First-principles data

crystal & symmetry & system & functional & remark & result & experimental value \\
\hline
rosiaite-type O$_6$PbSb$_2$ & - & - & GGA-PBEsol & without LO-TO splitting & maximum zone-center phonon frequency (no LO-TO splitting) 640 cm^-1 & - \\
zinc-blende CdSe & - & under 3 GPa pressure & LDA & - & atomic volume 26 Å3/atom & CdSe (P63mc) at ambient pressure: volume 28.05 Å³/atom (diffraction) \\
Al$_6$Cu & R$\bar{3}$ & in the unit cell of AgAl$_6$ & LDA & - & average DOS within approximately ±0.2 eV of the Fermi level 0.378 states/eV per atom & - \\
ScGaN2 & R-3m & on the lattice of ScInN2 & PET-OMAD-S (machine-learned potential) & - & elastic constant C$_{11}$ 251.9 GPa; elastic constant C$_{12}$ 68.92 GPa; elastic constant C$_{13}$ 11.57 GPa; elastic constant C$_{33}$ 287.6 GPa; elastic constant C$_{44}$ 21.01 GPa & - \\
In2BAs3 & I-4m2 & - & PET-MAD-S 1.6 (machine-learned potential) & - & atomic volume 23 Å3/atom & - \\
AlB2-type B$_2$Ti & P6/mmm & under 4.5 GPa pressure & r²SCAN & - & ρλ along the c-axis 27.45 10⁻¹⁶ Ω m² & - \\
GaInBP3 & P3m1 & - & PET-OMat-S (machine-learned potential) & - & G$_{Hill}$ 44.57 GPa; Young's modulus (Voigt–Reuss–Hill average) 112.8 GPa; elastic constant C$_{11}$ 127.7 GPa; elastic constant C$_{12}$ 48.01 GPa; elastic constant C$_{13}$ 44.99 GPa; elastic constant C$_{33}$ 203.6 GPa & - \\
BeSiTa & P6$_3$/mmc & in the unit cell of BeHfSi & GGA-PBEsol & - & calculated band gap 0.0 eV & - \\
AlGeLiO$_4$ & I$\bar{4}$ & - & HSE06@PBE & - & calculated minimum direct band gap 6.199 eV & - \\
Al$_3$As$_2$Sb & I$\bar{4}$m2 & - & vdW-DF-cx & - & frequency of the lowest Γ-point optical mode (negative values denote imaginary frequencies) 68.77 cm^-1 & - \\
2H-CSi & P6$_3$mc & - & PBE+D3(BJ) & - & atomic volume 10 Å3/atom & volume 10.34 Å³/atom (diffraction) \\
BeSTeZn & R3m & - & PET-OMat-S (machine-learned potential) & - & ΔH$_f$ -0.5 eV atom⁻¹ & - \\
Mo & - & - & LAK & - & average DOS within approximately ±0.4 eV of the Fermi level 0.582 states/eV per atom & - \\
Mo$_3$Ni & Pm$\bar{3}$m & - & PET-OMat-S (machine-learned potential) & - & atomic volume 14 Å3/atom & - \\
c-BN & - & -3% isotropic strain within the (001) plane & SevenNet-0+D3(BJ) (machine-learned potential) & - & atomic volume 6 Å3/atom & unstrained BN (F-43m): volume 5.91 Å³/atom (diffraction) \\
ordered Ga$_{0.5}$Al$_{0.5}$Sb & R$\bar{3}$m & - & PET-OMAD-S (machine-learned potential) & - & bulk modulus B 60 GPa & - \\
GaRu$_2$Ti & P4/mmm & - & GGA-PBEsol & - & ⟨ρλ⟩ (orientational average) 9.922 10⁻¹⁶ Ω m²; in-plane ρ$_0$ × λ (⊥ c) 11.52 10⁻¹⁶ Ω m²; ρλ along the c-axis 7.769 10⁻¹⁶ Ω m²; Poisson's ratio (Hill) 0.314; polycrystalline P-wave velocity 6.143 km s⁻¹; v$_t$ (polycrystal) 3.197 km s⁻¹ & - \\
ordered Ga$_{0.5}$Al$_{0.5}$P & P$\bar{4}$m2 & - & GGA-PBE & - & hole conductivity effective mass (directional harmonic mean) 0.276 m_0 & - \\
3R delafossite CuO$_2$Y & - & - & r²SCAN & doubtful & hole conductivity effective mass (directional harmonic mean) 4.355 m_0 & - \\
AsV & P6$_3$/mmc & - & GGA-PBE & - & average DOS within approximately ±0.2 eV of the Fermi level 0.730 states/eV per atom; mean magnitude of the group velocity on the Fermi surface 2.064 10⁵ m/s & - \\
ZrInN2 & P4/nmm & 2 + 2 superlattice & MACE-MPA-0 (machine-learned potential) & - & ΔH$_f$ -0.7 eV atom⁻¹ & - \\
MgO & - & under 12 GPa pressure & HSEsol & - & calculated minimum direct band gap 7.144 eV & MgO (Fm-3m) at ambient pressure: band gap 7.7 eV (direct, optical) \\
Al$_5$Cu & P2/m & - & MACE-MPA-0 (machine-learned potential) & - & G$_{Hill}$ 22.77 GPa; Young's modulus (Voigt–Reuss–Hill average) 62.72 GPa; Poisson's ratio (Hill) 0.377; polycrystalline P-wave velocity 5.720 km s⁻¹; v$_t$ (polycrystal) 2.538 km s⁻¹; Debye temperature Θ$_D$ from the average sound velocity 341.7 K & - \\
AgCl$_4$Li$_3$ & Pm$\bar{3}$m & - & PET-OMAD-S (machine-learned potential) & - & G$_{Hill}$ 16.05 GPa; Young's modulus (Voigt–Reuss–Hill average) 42.62 GPa; highest Gamma-point phonon wavenumber of the calculated cell 232.4 cm^-1; mixing energy relative to AgCl and LiCl in the Fm$\bar{3}$m structure 26.07 meV/atom; Poisson's ratio (Hill) 0.328; polycrystalline P-wave velocity 4.482 km s⁻¹ & - \\